Compound & Space group & Theory & Volume [Å³/atom] & experimental value \\
\hline
triclinic Ca7Zr4ReO16 & P1, triclinic & DFT-r2SCAN & 13 & - \\
orthorhombic Cu3Te2Se & Imm2, orthorhombic & r2SCAN+rVV10 & 23 & - \\
Gd-211 (Gd211) & - & DFT-r2SCAN & 14 & volume 14.16 Å³/atom (diffraction) \\
Li2CaSiO4 & I-42m & DFT-HSE06 & 10 & volume 10.33 Å³/atom (diffraction) \\
triclinic BiO(CH4N2)(CH4PO3N2)(CH5PO3N2)2(OH)2 & P1, triclinic & HSE06+D3 & 9 & - \\
cubic ordered GaAs0.25P0.75 & P-43m, cubic & DFT-HSE06 & 21 & - \\
TlZn3GaO6 & R3m & DFT-r2SCAN & 12 & - \\
monoclinic ordered Mg0.25Zn0.75O & Cm, monoclinic & DFT-r2SCAN & 12 & - \\
monoclinic Ga2GeI8 & C2/m, monoclinic & r2SCAN+rVV10 & 41 & - \\
trigonal Sb4SiTe7 & P-3m1, trigonal & r2SCAN+D4 & 31 & - \\
hexagonal Pt2InSn2 & P6_3/mmc, hexagonal & DFT-r2SCAN & 21 & - \\
tetragonal Sc5Rh4Ge10 & P4/mbm, tetragonal & DFT-r2SCAN & 18 & - \\
triclinic Cu8MgMn7O16 & P-1, triclinic & r2SCAN+U & 11 & - \\
tetragonal Sc2Ni2Sn & P4/mbm, tetragonal & DFT-r2SCAN & 17 & volume 17.00 Å³/atom (diffraction) \\
rocksalt scandium antimonide & Fm-3m, cubic & DFT-r2SCAN & 25 & volume 24.87 Å³/atom (diffraction) \\
MgCo2Mn2O8 & Imm2 & r2SCAN+U & 10 & - \\
trigonal Sc3Bi2Te & P-3m1, trigonal & DFT-r2SCAN & 27 & - \\
rhombohedral Fe3SnSi & R-3m, rhombohedral & DFT-r2SCAN & 15 & - \\
tetragonal Ag2BeGeS4 & I-4, tetragonal & r2SCAN+rVV10 & 19 & - \\
L11 silver antimony telluride & - & r2SCAN+rVV10 & 28 & AgSbTe2 (P4/mmm): volume 27.91 Å³/atom (293 K, diffraction) \\
monoclinic Cu3AsSeS3 & Cm, monoclinic & DFT-HSE06 & 19 & - \\
tetragonal BeZnGe2Sb4 & I-42m, tetragonal & HSEsol & 26 & - \\
hexagonal YPtP & P-6m2, hexagonal & DFT-r2SCAN & 19 & - \\
cubic TiTa3N4 & Pm-3m, cubic & DFT-r2SCAN & 10 & - \\
Hg8Cd15PtSe16S8 & P1 & r2SCAN+rVV10 & 27 & - \\
hexagonal Zr5Ga3 & P6_3/mcm, hexagonal & r2SCAN+rVV10 & 20 & - \\
ilmenite-type manganese titanate & - & DFT-HSE06 & 11 & volume 10.89 Å³/atom (diffraction) \\
tetragonal BaZrN2 & P4/nmm, tetragonal & DFT-r2SCAN & 18 & - \\
Sc2GaAs & Cmcm & r2SCAN+rVV10 & 20 & - \\
tetragonal Tl4Zn3F10 & I4/mmm, tetragonal & r2SCAN+rVV10 & 15 & - \\
cubic Y16AgZn7S32 & P-43m, cubic & r2SCANh & 24 & - \\
tetragonal AgIn3P2Te2 & P-4m2, tetragonal & DFT-r2SCAN & 30 & - \\